Experimentally, undoped NiF2 (P42/mnm) has a band gap of 9.0 eV. With PBE0, we obtain for a substitutional O impurity at the F site in rutile nickel fluoride (space group P4₂/mnm, #136) (doped at 1 in 16, biaxially strained by -0.8% in the (001) plane) (remark: doubtful) a calculated width of the largest electronic gap close to E_F of 3.296 eV.

With PBE, we obtain for a neutral Se-on-Te antisite in Pb4S2SeTe (space group R3m) (32-atom cell) an average outward relaxation of the first-neighbor shell around the defect of -0.088 Å and a maximum displacement of a host atom from its unrelaxed position of 0.124 Å.

Calculations on monoclinic Pb₂SiGeO₈ (space group Pm, #6) with MACE-MPA-0 (machine-learned potential) yield a formation energy of -1.50 eV atom⁻¹.

With LAK, we obtain for a neutral interstitial Li atom in NaCl-type calcium selenide (32-atom supercell) (remark: doubtful) a net μ_spin per cell of 0.328 Bohr magnetons and a maximum local spin moment of 0.012 Bohr magnetons.

With r2SCAN, we obtain for a (112̄0) slab of hexagonal barium disilicide (BaSi₂) (space group P6/mmm, #191) (8.2 Å thick) a work function Φ of 3.14 eV.

With r2SCAN, we obtain for monoclinic LaZr₃Si₄ (space group Pm, #6) (-0.75% biaxial strain in the (001) plane, indexed on the ordered cell) an average DOS within approximately ±0.4 eV of the Fermi level of 0.430 states/eV per atom.

As measured, GeSe (orthorhombic (GeS-type, Pnma)) has an ionisation energy of 5.47 eV (photoemission). With HSE06@PBE, we obtain for a two-dimensional crystal of alpha-germanium selenide (space group Pnma, #62) (3 ML) an ionization potential of 5.02 eV.

With r2SCAN, we obtain for a (112̄0) slab of hexagonal FeCo₃ (space group P6̄m2, #187) (7.4 Å thick) a work function Φ of 4.35 eV.

Calculations on a (001) slab of tetragonal TaNb₄N₅ (space group I4/m, #87) (4.3 Å thick) with PET-MAD-S 1.6 (machine-learned potential) yield a surface energy of 1.20 J/m2.

With PBE, we obtain for orthorhombic TiRuIr₂O₈ (space group Cmm2, #35) a unit cell dimension a of 6.454 Å, a b-axis lattice constant of 6.494 Å and a unit-cell edge length c of 6.223 Å.

Calculations on a (010) slab of orthorhombic HfZrC₂ (space group Pmmn, #59) (9.3 Å thick) with PBE yield an average DOS within approximately ±0.2 eV of the Fermi level of 0.147 states/eV per atom.

Experiment gives ZnS (cubic, F-43m) an electron affinity of 3.9 eV (298 K). With HSE06@PBE, we obtain for a (112̄0) slab of wurtzite zinc sulfide (space group P6₃mc, #186) (3.8 Å thick) an electron affinity χ of 2.84 eV.

With LDA, we obtain for TiSnSe4 (space group C2/m) a formation energy of -0.68 eV atom⁻¹.

Calculations on a (100) slab of monoclinic silicon (Si) (space group C2/m, #12) (10.4 Å film with H-terminated surfaces) with LDA yield an electron affinity χ of 3.90 eV.

Calculations on a two-dimensional crystal of monoclinic Ge₂SSe (space group P2₁/m, #11) (1 monolayer) with rev-vdW-DF2 yield an average nearest-neighbour interatomic distance of 2.468 Å, a distance between the outermost atomic planes of 2.504 Å, a unit cell dimension a of 3.832 Å and a b-axis lattice constant of 4.283 Å.

Calculations on a (101̄1) slab of rhombohedral Ni₂Cu₃ (space group R3̄m, #166) (8.7 Å thick) with RPBE yield an average DOS within approximately ±0.2 eV of the Fermi level of 0.867 states/eV per atom, a near-E_F spin polarization of -45.14 % and a maximum local spin moment of 0.607 Bohr magnetons.